First-principles data

Formula & System & Functional & Calculated widest DOS gap near the Fermi level E_F [eV] & Calculated energy gap between occupied and unoccupied states [eV] & experimental value \\
\hline
3R-indium(II) selenide & substitutional sulfur on the selenium site (S_Se) (site 1 of 2), 1 in 14 & HSE06@PBE & 0.823 & 0.823 & undoped InSe (R3m): band gap = 1.22 eV (modulated reflectance at room temperature) \\